{"compound": "tetragonal Pt2Hf", "space_group": "I4/mmm, tetragonal", "method": "r2SCAN", "V/N [Å³ per atom]": 17}
{"compound": "rhombohedral CdPb6STe6", "space_group": "R3m, rhombohedral", "method": "MACE-MPA-0 (machine-learned potential)", "V/N [Å³ per atom]": 33}
{"compound": "monoclinic Rb2Te5", "space_group": "C2/m, monoclinic", "method": "PBEsol", "remark": "without LO-TO splitting", "ω_max(Γ) [cm-1]": 148}
{"compound": "rhombohedral TaAlPb2O6", "space_group": "R-3, rhombohedral", "method": "PBEsol", "lowest optical-branch frequency at the BZ center (negative for an imaginary mode) [cm-1]": 30.93, "ε∞ (isotropic average)": 6.568, "directionally averaged long-wavelength refractive index": 2.563, "signed birefringence (nε − nω)": 0.000}
{"compound": "rhombohedral GaTlF6", "space_group": "R-3, rhombohedral", "method": "HSE06", "calculated lowest direct band-gap energy E_dir [eV]": 4.958}
{"compound": "rhombohedral ZnSn5S3Se3", "space_group": "R3, rhombohedral", "system": "with the lattice vectors of Cd5ZnS3Se3", "method": "MACE-MPA-0 (machine-learned potential)", "remark": "without LO-TO splitting", "ω_max(Γ) [cm-1]": 280}
{"compound": "MoAs", "space_group": "P-6m2", "method": "PET-OMat-S (machine-learned potential)", "V/N [Å³ per atom]": 16}
{"compound": "monoclinic PNO", "space_group": "Cc, monoclinic", "system": "(001) biaxial strain, ε = -1.5%", "method": "HSE06", "calculated lowest direct band-gap energy E_dir [eV]": 7.359}
{"compound": "orthorhombic CuAgS", "space_group": "Cmcm, orthorhombic", "method": "PBEsol", "remark": "doubtful: the gap is so narrow that the bands may be crossed or inverted", "calculated lowest direct band-gap energy E_dir [eV]": 0.272, "measured": "CuAgS (room-temperature orthorhombic (beta), Cmc21): band gap = 1.25 eV (powder, 300 K, diffuse reflectance)"}
{"compound": "tetragonal AlScCu2Se4", "space_group": "I-42m, tetragonal", "system": "(001) biaxial strain, ε = +1%", "method": "r2SCAN+D3(BJ)+SOC", "E(ε) − E(0) [meV/atom]": 0.988, "average in-plane stress (tensile positive) [GPa]": 0.701}
{"compound": "V3Se2", "space_group": "I4/mmm", "system": "on the lattice of V3S2", "method": "LDA", "density of states N(E) averaged over approximately EF ± 0.2 eV [states/eV per atom]": 0.625}
{"compound": "ScInAuAl", "space_group": "Pmmm", "system": "on the lattice of ScInGaAl", "method": "r2SCAN", "remark": "without LO-TO splitting", "ω_max(Γ) [cm-1]": 288}
{"compound": "orthorhombic InAgSe", "space_group": "Cmcm, orthorhombic", "method": "PET-MAD-S 1.6 (machine-learned potential)", "remark": "doubtful: it relaxed to a cell whose proportions differ from the given one's by over 8%", "formation energy per atom [eV per atom]": -0.2}
{"compound": "tetragonal Co2BaSbAs", "space_group": "I4mm, tetragonal", "method": "r2SCAN", "remark": "doubtful: the cells may be in different spin or electronic states, so their differences needn't come from the stated change", "lowest optical-branch frequency at the BZ center (negative for an imaginary mode) [cm-1]": 88.77}
{"compound": "ilmenite-type NiMnO3", "space_group": "R-3, rhombohedral", "method": "ωB97X", "magnetic moment per atom [Bohr magnetons per atom]": 0.2, "measured": "saturation moment per atom = 0.088 μB (298 K, room temperature, not ground state)"}
{"compound": "CaY2InS", "space_group": "P4/mmm", "method": "r2SCAN", "formation energy per atom [eV per atom]": -1.1}
{"compound": "B11 AuTi", "system": "+0.8% axial strain in the [001] direction", "method": "rMS-RPBEl", "V/N [Å³ per atom]": 17, "measured": "unstrained AuTi (Pm-3m): volume = 17.23 Å³/atom (diffraction)"}
{"compound": "orthorhombic Al10ReMn", "space_group": "Imm2, orthorhombic", "method": "AM05", "ΔE_mix vs. P-62m MnAl5 and P-62m ReAl5 [meV/atom]": 3.856}
{"compound": "tetragonal ZnBa4", "space_group": "I4/m, tetragonal", "method": "r2SCAN", "V/N [Å³ per atom]": 51}
{"compound": "TiNi2Si", "space_group": "P63/mmc", "system": "on the lattice of ScNi2Si", "method": "HISS", "calculated bandgap [eV]": 0.0}
{"compound": "tetragonal Cu2LaSiAs", "space_group": "I4mm, tetragonal", "method": "BLYP", "formation energy per atom [eV per atom]": -0.5}
{"compound": "orthorhombic NiNbHf", "space_group": "Ima2, orthorhombic", "method": "r2SCAN", "λep": 0.672, "300 K electron mean free path [nm]": 2.135}
{"compound": "BaSr2NiS4", "space_group": "C2/c", "method": "HSE06", "remark": "not the ground state; doubtful", "conduction-band effective mass [mₑ]": 1.36}
{"compound": "orthorhombic ordered Mg0.875Cd0.125O", "space_group": "Cmmm, orthorhombic", "system": "with the lattice vectors of Mg7ZnO8", "method": "r2SCAN", "mean nearest-neighbour distance [Å]": 2.054, "mean Cd-site bond distance (CN = 6) [Å]": 2.191}
{"compound": "orthorhombic Ti4ZrHf", "space_group": "Immm, orthorhombic", "method": "HSE12s", "calculated bandgap [eV]": 0.0}
{"compound": "monoclinic ZnHgCd2Se4", "space_group": "Cm, monoclinic", "method": "SOGGA11", "formation energy per atom [eV per atom]": -0.5}
{"compound": "Zn3MoN4", "space_group": "Pmn21", "method": "PBEsol+U", "calculated bandgap [eV]": 2.4}
{"compound": "HfCuZn4", "space_group": "P6/mmm", "method": "PBEsol", "lowest optical-branch frequency at the BZ center (negative for an imaginary mode) [cm-1]": 64.63}
{"compound": "trigonal InNi2CoSb", "space_group": "P3m1, trigonal", "method": "PET-OMat-S (machine-learned potential)", "C44 [GPa]": 52.01, "Poisson's ratio (Voigt–Reuss–Hill average)": 0.327, "longitudinal sound speed in the polycrystalline material [km s⁻¹]": 4.669, "vt (polycrystal) [km s⁻¹]": 2.365, "Debye temperature ΘD from the average sound velocity [K]": 315.1}
{"compound": "orthorhombic SnCdAsSb", "space_group": "I2_12_12_1, orthorhombic", "method": "r2SCAN", "V/N [Å³ per atom]": 32}
{"compound": "ZnTlAlSeTe3", "space_group": "P1", "method": "SevenNet-l3i5 (machine-learned potential)", "bulk elastic modulus [GPa]": 27}
{"compound": "orthorhombic AuBaAs2", "space_group": "Cmcm, orthorhombic", "method": "r2SCAN", "density of states N(E) averaged over approximately EF ± 0.2 eV [states/eV per atom]": 0.337}